TiNb3O4 [P-3m1] / r2SCAN / bulk modulus 240 GPa
Co3Ir2Ga4Al [C2/m] / r2SCAN / bulk modulus 201 GPa
Al2BiSb [I-42d, no. 122], (110)-oriented surface / r2SCAN (remark: on (110), N next to Al, H to Sb) / barrier to splitting adsorbed NH3 in r2SCAN 1.32 eV / transition-state energy for splitting NH3 in r2SCAN -0.07 eV / energy of NH3's fragments side by side in r2SCAN -0.57 eV
Mg4HfSn4GeF30 [P1, no. 1] / r2SCAN / energy of formation -3.18 eV/atom
Al8OsW11O48 [P2, no. 3] / r2SCAN / energy of formation -2.50 eV/atom
HfTa3Sn2C3 [P3m1] / r²SCAN+rVV10 / net moment 0.00 μB/atom
Ca7Sc2O10 [C2/m, no. 12] / HSE06 / calculated band gap 5.45 eV
YZr4N4 [I4/m, no. 87] / r2SCAN / shear modulus 127 GPa / Young's modulus 313 GPa
CaSc7V7O28(SO4) [Cm] / HSE06 / energy of formation -2.90 eV/atom
Hf2Zr2WC5 [C2/m] / r2SCAN / energy of formation -0.81 eV/atom
ScAl3O6 [Pna21, no. 33] / HSE06 / energy of formation -3.27 eV/atom
BaLaGe2 [Pmmn] / r2SCAN / energy of formation -0.81 eV/atom
GaAl(BO3)2 [R-3, no. 148] / r²SCANh / calculated least direct gap 6.97 eV / calculated band gap with spin-orbit coupling 6.96 eV / density 4.36 g/cm³ / energy above competing phases -1 meV/atom
Bi4FeAl3O12 [R3c, no. 161] / r²SCAN+U (remark: the magnetic order is undecided) / largest atomic moment 3.96 μB / magnetisation 0.25 T / lead of parallel spins over the best other order 0.0 meV per magnetic atom
Sc3O4 [Cmcm, no. 63] / r2SCAN / net moment 0.00 μB/atom
CaCu5V2O12 [C2, no. 5] / r2SCAN / volume 9.7 Å³/atom
Ca5Y2O8 [C2/m, no. 12] / r2SCAN / density 3.80 g/cm³ / energy above competing phases 62 meV/atom / cohesive energy 6.13 eV/atom
Co3Ir [P63/mmc, no. 194], (0001)-oriented surface / r2SCAN / surface energy 2.17 J/m2
KY2AuO4 [P-3m1, no. 164], (01-13)-oriented surface / r2SCAN / surface energy 0.75 J/m2
monazite-type PbCrO4 / r2SCAN / bulk modulus 48 GPa; vs measured: bulk modulus 57 GPa (powder, 295 K, X-ray diffraction in a diamond cell)
PaIrSn [F-43m] / r2SCAN / shear modulus 53 GPa / Young's modulus 142 GPa
magnesiochromite (MgCr2O4) / r2SCAN / largest atomic moment 2.41 μB / magnetisation 0.00 T / lead of parallel spins over the best other order -38 meV per magnetic atom; vs measured: ordered moment 2.63 μB (for Cr, 4.2 K)
AcWN3 [P41, no. 76] / HSE06 / net moment 0.00 μB/atom
Zr3TiO [Pm-3m] / r2SCAN / net moment 0.00 μB/atom
Cs3Li2GeAsP2 [Cm, no. 8] / rev-vdW-DF2 / net moment 0.00 μB/atom
CePt12 [I4/mmm] / PBEsol / calculated band gap 0.00 eV
ZnTi2O4 [R3m], (11-20) surface / r2SCAN / work function 3.80 eV
Cr3Mn13Si6 [P4mm, no. 99] / r2SCAN / largest atomic moment 3.63 μB / magnetisation 0.17 T / size of the spin polarisation at Fermi level 33 %
LaY2Pt9 [R-3m] / RPA on RPBE's orbitals, for r²SCAN's lowest face / surface energy by the RPA 1.93 J/m²
Ti3Ir2C2 [R-3m, no. 166], (0001)-oriented surface / r2SCAN / work function 4.59 eV
Ho4Si2As3 [P-3m1, no. 164] / r2SCAN (remark: 4f levels left out) / calculated band gap 0.00 eV
LuPtAs [P-6m2], (11-22) surface / r2SCAN / surface energy 1.02 J/m2